Simulation summary

Within AM05, ruthenium is found to have a unit-cell parameter a of 2.686 Å and a lattice constant c of 4.239 Å. Measurements on it find a = 2.706 Å (hexagonal, 293 K). scheelite-type calcium molybdate (space group I41/a) was studied in PBE+D3, where its unit-cell parameter a equals 5.235 Å and its lattice constant c equals 11.433 Å. Measurements on it find a = 5.226, c = 11.43 Å (scheelite, 298 K, X-ray diffraction). srebrodolskite (dicalcium ferrite) was studied in BEEF-vdW, where its unit-cell parameter a equals 5.518 Å, its b lattice parameter equals 14.902 Å and its lattice constant c equals 5.613 Å. In the lab, it shows a = 5.425, b = 14.769, c = 5.598 Å (diffraction, on the paper's own axes). Ba2V4Te3O18 (space group C2/c) was studied in LAK, where its unit-cell parameter a equals 20.036 Å, its b lattice parameter equals 5.720 Å, its lattice constant c equals 14.881 Å and its unit-cell angle β equals 99.27 deg.